Computed values

compound  space group  case  observed  functional  remark  result
Na5GeAs3  P21/c  (10-2) surface  -  the study of adsorption in HSE06+D4 (starting from r2SCAN's structures)  -  ΔE_S* (HSE06+D4) -1.00 eV
PdBi$_{16}$Ge$_{16}$Te$_{47}$  P1  -  -  r2SCAN+rVV10  -  heat of formation -0.17 eV/atom
Ge$_{2}$SiSe$_{6}$  I$\bar{4}$2d  (116) facet  -  r2SCAN+rVV10  may be polar  surface energy 0.64 J m⁻²
monoclinic lanthanum vanadate  -  -  -  a search for hops corrected in HSE06 (with a learned potential, which alone relaxed some or all structures)  -  copper interstitial migration energy along the most favorable pathway (HSE06) 1.184 eV
AgZr$_{2}$  I4/mmm  -  -  r²SCAN  -  heat of formation -0.10 eV/atom
Ni$_{3}$O$_{4}$  Cmmm  -  -  r2SCAN+U+rVV10  -  max. atomic moment 1.66 Bohr magnetons; magnetisation μ$_{0M}$ 0.00 T; FM stabilisation energy against the most favourable competing order -109 meV per magnetic atom
Nb5Ge3  I4/mcm  (110) surface  -  r2SCAN+rVV10  -  surface energy 2.57 J m⁻²
ZnSnBiSb  R3m  (01-12) surface  -  r2SCAN+rVV10  -  surface energy 0.55 J m⁻²
ScMnSi  P-62m  -  -  r²SCAN  -  max. atomic moment 3.38 Bohr magnetons; magnetisation μ$_{0M}$ 0.00 T; absolute value of the spin polarization at E$_{F}$ 0.00 %; FM stabilisation energy against the most favourable competing order -71 meV per magnetic atom
SnAlCuS$_{4}$  P4$_{1}$22  (001) facet  -  r2SCAN+rVV10  -  surface energy 0.68 J m⁻²
chalcopyrite zinc tin phosphide  -  -  band gap = 1.67 eV (295 K, band-to-band photoluminescence), band gap = 1.66 eV, density = 4.53 g/cm³ (chalcopyrite, from lattice constants)  HSE06+D3  -  theoretical minimum direct band gap 1.91 eV; theoretical energy gap including spin-orbit interaction 1.87 eV; ρ 4.67 g/cm³; signed distance to the hull of all other phases (positive above) -35 meV per atom
Heusler MnNi$_{2}$Sb  Fm$\bar{3}$m  -  volume = 13.50 Å³/atom (diffraction)  r²SCAN  -  cell volume per atom 13.7 Å3/atom